Computed values

r2SCAN run on BaAu4Sn in F-43m finished: volume = 22.6 Å³/atom
r2SCAN run on LaMnO3 in P4/mbm finished: volume = 11.9 Å³/atom; vs measured: LaMnO3 (Pnma): volume 12.12 Å³/atom (diffraction)
HSE06 run on Yb4SiSe3 in Cmmm (remark: doubtful: it includes the strain energy of another functional's geometry) finished: energy relative to the I4/mmm order = -12.70 meV/atom
PBEsol run on Ba3Be3As2PH3 in R3, under biaxial strain of +2.4% in the (10-10) plane (remark: doubtful) finished: mean electron mass = 1.22 m_e
MACE-MPA-0 (machine-learned potential) run on MgCd2Sc6Al3 in C2/m, on the lattice of MgCd2Sc6In3 finished: bulk modulus = 50 GPa
HISS run on Gd3Co2Zn in P4/mmm, with the lattice vectors of Lu3Co2Zn finished: calculated band gap = 0.00 eV
r2SCAN run on Ag4InSn2Sb in Pmm2 finished: density = 8.528 g/cm³, mean distance to the nearest neighbour = 2.884 Å, lattice constant a = 3.625 Å, lattice constant b = 4.538 Å, lattice constant c = 10.72 Å, mean distance from the Ag site to its 9 nearest neighbours = 2.970 Å
PBEsol run on CsRbCd2SbAs in P1 finished: energy of formation = -0.39 eV/atom
PBEsol run on TbMn4Au in F-43m (remark: not the ground state) finished: volume = 14.1 Å³/atom
TM run on Tl2CdTiS4 in I-42m finished: energy of formation = -0.81 eV/atom
HSE06 run on Sc2Se2Te in Immm, under biaxial strain of -0.5% in the (001) plane finished: longest distance from Te to its first shell of neighbours = 2.900 Å, strain normal to the (001) plane = 0.391 %
r2SCAN run on Y6Ru4ZnCd in P4/mmm, uniaxial strain ε = -1.5% along [001] (remark: doubtful) finished: energy relative to the unstrained cell = 1.152 meV/atom